| Crystal | Symmetry | Theory | Volume per atom [Å^3/atom] | measured |
|---|---|---|---|---|
| Zr₂Ga | No. 140 | DFT-r2SCAN | 20 | volume 20.39 Å³/atom (diffraction) |
| Hf₂Br₆Cl | No. 2 | vdW-DF-cx | 30 | - |
| PbBrF | P4/nmm | DFT-r2SCAN | 23 | volume 22.10 Å³/atom (diffraction) |
| PdCu₅ | No. 216 | DFT-PBE | 13 | - |
| CaSc₂Se₄ | No. 166 | HSE06+D3 | 23 | - |
| Si(SO₄)₂ | No. 81 | r2SCAN+D4 | 13 | - |
| KHf₃Pd₅ | No. 129 | r2SCAN+rVV10 | 20 | - |
| ordered Cs₀.₅Li₁.₅Pt₃ | No. 189 | DFT-PBE | 20 | - |
| RbBr₂F | No. 123 | DFT-r2SCAN | 30 | - |
| YInF₆ | No. 148 | r2SCAN+rVV10 | 15 | - |
| HgSb₂O₆ | No. 162 | optB86b-vdW | 13 | - |
| LiBiO₃ | No. 12 | r2SCAN+rVV10 | 13 | - |
| LaH2 | P63mc | r2SCAN+rVV10 | 15 | LaH2 (Fm-3m): volume 15.00 Å³/atom (diffraction) |
| Ca₂GeB₂O₇ | No. 113 | DFT-r2SCAN | 11 | - |
| BaCuSi | P63/mmc | DFT-r2SCAN | 25 | - |
| 2H-PbI₂ | No. 164 | rev-vdW-DF2 | 42 | volume 41.79 Å³/atom (diffraction) |